MS1 predicts that Ga3 Pu1 in P6₃/mmc, #194 (remark: not the ground state) has a density of states within about 0.4 eV of the Fermi level of 1.768 states/eV per atom, a spin polarisation near the Fermi level of 76.33 % and a largest spin moment on one atom of 5.113 μB.
PBEsol+D3(BJ) predicts that a neutral tellurium monovacancy (site 5 of 9) in Bi5 Sb1 Te9 in P3m1, #156 (45-atom cell, from the pure elements) (remark: doubtful: it includes the strain energy of another functional's geometry) has a formation energy of 2.48 eV.
MS-PBEl predicts that rhodium replacing cobalt (11-fold site) in Co3 Ge2 Zn2 in R3̄m, #166 (1 in 12) has a density of states within about 0.4 eV of the Fermi level of 0.596 states/eV per atom.
HSE06 gives a (001)-oriented La2 O6 Sn1 Sr1 surface in P2₁/c, #14 (12.0 Å film) a theoretical band gap of 3.38 eV.
TM predicts that the (100) surface of Pd2Si in P4/nmm (7.4 Å film) has a work function of 4.53 eV. Experiment gives Pd2Si (P-62m) a work function of 5.1 eV.
PBEsol predicts that As substituting for O (site 1 of 3) in La4Ni3O8 in I4/mmm (1 in 16) (remark: doubtful: the cells may differ in a second way, such as a distortion that only some of them made, so their differences needn't come from the stated change) has a density of states within about 0.4 eV of the Fermi level of 0.421 states/eV per atom, a spin polarisation near the Fermi level of -25.50 %, a net spin moment of the cell of 1.796 μB and a largest spin moment on one atom of 0.758 μB.
HISS gives a (001)-oriented In2 Pd1 Zr1 surface in Cmcm, #63 (6.9 Å film) a density of states within about 0.2 eV of the Fermi level of 0.581 states/eV per atom.
Stillinger-Weber (force field) gives ordered Zn₀.₁₂₅Hg₀.₈₇₅Se₀.₅Te₀.₅ in P3m1, #156 an elastic Debye temperature of 156.5 K.
PBEsol predicts that gallium replacing tin (site 2 of 3) in La2 Mg1 Sn8 in Cmmm, #65 (1 in 24) has a lattice constant a of 6.638 Å, a lattice constant b of 6.656 Å, a lattice constant c of 13.20 Å, a mean distance from the doped site to its 12 nearest neighbours of 3.305 Å and a change in volume per atom of -0.775 %.
r²SCAN predicts that As2 Cu1 Yb1 in P4/nmm, #129 (remark: doubtful) has a density of states within about 0.2 eV of the Fermi level of 1.047 states/eV per atom.
vdW-DF-C09 predicts that a (001)-oriented Co1 Cr1 P1 surface in Pnma, #62 (13.1 Å film) has a magnetic moment of 0.54 μB/atom.
r2SCAN+rVV10 gives O1-NiO2 in P-3m1 an onset of strong absorption (10 per μm) of 1.702 eV, a reflectance at 589 nm of 47.20 %, a refractive index at 589 nm of 4.834, an extinction coefficient at 589 nm of 1.608, a refractive index at 193 nm of 0.829 and an extinction coefficient at 193 nm of 1.542.
MACE-MPA-0 (machine-learned potential) predicts that a (101̄0)-oriented magnesium cyanamide surface in R3̄m, #166 (5.6 Å film) (remark: doubtful: the cells may differ in a second way, such as a distortion that only some of them made, so their differences needn't come from the stated change) has a surface energy of 1.02 J/m2.
rev-vdW-DF2 gives I4 O3 W2 in C2/m, #12 a theoretical band gap of 0.00 eV.
r²SCAN predicts that a neutral native nitrogen interstitial in La3 N3 Ni2 P2 in I4/mmm, #139 (50-atom cell) has a density of states within about 0.4 eV of the Fermi level of 0.297 states/eV per atom.
LDA predicts that a (110)-oriented Ag1 La5 Zn4 surface in P4/mmm, #123 (10.5 Å film) (remark: doubtful: the cells may differ in a second way, such as a distortion that only some of them made, so their differences needn't come from the stated change) has a density of states within about 0.2 eV of the Fermi level of 0.952 states/eV per atom.
r2SCAN-L gives oxygen replacing nitrogen in N3 Y4 in Pm3̄m, #221 (1 in 24) (remark: doubtful) a density of states within about 0.4 eV of the Fermi level of 0.371 states/eV per atom.
HSE06 gives aluminum replacing germanium in Cu1 Ge1 Ti1 in I4/mmm, #139 (1 in 18) a substitution energy of 0.94 eV.
PET-OMat-S (machine-learned potential) gives indium replacing germanium in Ca1 Ge1 Ni1 in P4/nmm, #129 (1 in 8) a substitution energy of 0.66 eV.
r2SCAN+rVV10 gives NiTi in Pnma a volume of 13.2 Å³/atom. Measurements on NiTi (P21/m) find a volume of 13.68 Å³/atom (diffraction).
r2SCAN+D3(BJ)-ATM gives a (001)-oriented In6 Y1 Zr5 surface in Immm, #71 (6.7 Å film) a work function of 3.91 eV.
HSE06 gives Ga1 Ir4 Sn1 U4 in P4/m, #83 a magnetic moment of 0.82 μB/atom.
TM predicts that silicon replacing aluminum (site 2 of 3) in ordered Ga₀.₆₂₅Al₀.₃₇₅As in R3m, #160 (1 in 9) (remark: doubtful: it includes the strain energy of another functional's geometry) has a substitution energy of 1.72 eV.
HSE06 gives the (10-10) surface of MgPb3S2Se2 in R-3m (4.7 Å film) an ionization potential of 5.24 eV.
r²SCAN predicts that strontium replacing potassium (next to 4 Ag, 4 As, 4 K and 3 Na) in ordered K₁.₅Na₀.₅AgAs in Pm, #6 (1 in 12) has a lattice constant a of 6.215 Å, a lattice constant b of 5.895 Å, a lattice constant c of 6.270 Å, a mean distance from the doped site to its 15 nearest neighbours of 3.653 Å and a change in volume per atom of -0.675 %.
PBEsol gives Sn substituting for Al (next to 5 Al, 4 Ni, 4 Ru and 1 Ti) in TiRu2NiAl2 in P4mm (1 in 8) a density of states within about 0.4 eV of the Fermi level of 0.427 states/eV per atom.
rVV10 predicts that chromium selenide bromide in Pmmn, #59 has a formation energy of -0.73 eV/atom.
HSE06 gives silicon replacing arsenic in As2 Cd2 Ra1 in P3̄m1, #164 (8.33% Si) a theoretical widest gap near the Fermi level of 0.524 eV and a theoretical gap between filled and empty levels of 0.000 eV.
r2SCAN+rVV10 predicts that palladium replacing selenium (site 1 of 2) in gamma-indium monoselenide (7.14% Pd) has a lattice constant a of 3.995 Å, a lattice constant c of 24.38 Å, a mean distance from the doped site to its 3 nearest neighbours of 2.656 Å and a change in volume per atom of -4.628 %.
r²SCAN gives C1 Cr2 N3 W2 in P6̄m2, #187 a lattice constant a of 2.792 Å and a lattice constant c of 10.92 Å.
HSE06 predicts that manganese replacing calcium in Ca2 Ga2 O5 in Ima2, #46 (1 in 8) has a theoretical widest gap near the Fermi level of 3.468 eV, a theoretical gap between filled and empty levels of 3.468 eV, a net spin moment of the cell of 5 μB and a largest spin moment on one atom of 4.405 μB.
r2SCAN+D3(BJ) predicts that Br2 S2 Zr1 in C2/m, #12 has a hole mass (harmonic mean over directions) of 2.505 m_e.